crystal & space group & system & theory & remark & result & experiment \\
\hline
SnC9Si2 & P-4m2 & - & PET-OMAD-S (machine-learned potential) & - & ΔEf 0.68 eV/atom & - \\
Pd2AgSn & P4/mmm & - & MACE-MPA-0 (machine-learned potential) & - & C44 44.96 GPa; νH 0.363; polycrystalline P-wave velocity 3.838 km/s; transverse sound velocity vt of the polycrystalline aggregate 1.780 km/s; θD^el 230.7 K & - \\
FrKNaAs & P-3m1 & - & hybrid DFT (HSE06) & doubtful: two programs disagree under PBEsol & lattice constant c 13.73 angstrom & - \\
SnGa4O7 & Pc & - & hybrid DFT (HSE06) & doubtful & direction-averaged hole mass mh (harmonic mean) 2.068 m_e & - \\
TiFeCoSi & F-43m & - & OFR2 & - & net magnetic moment μ 0.25 μB/atom & saturation moment per atom 0.3108 μB (magnetometry) \\
Sn3PbO8 & Pm & - & CAM-B3LYP & - & calculated band gap 4.72 eV & - \\
NiPdZn10 & Imm2 & +2.25% uniaxial strain along [010] & DFT (PBEsol) & - & density of states within about 0.4 eV of the Fermi energy 0.286 states/eV per atom; E(ε) − E(0) 3.025 meV atom⁻¹; uniaxial normal stress (compression negative) 3.217 GPa & - \\
MgSc2Se2Te2 & C2 & - & hybrid DFT (HSE06) & - & atomic volume 33.6 A^3/atom & - \\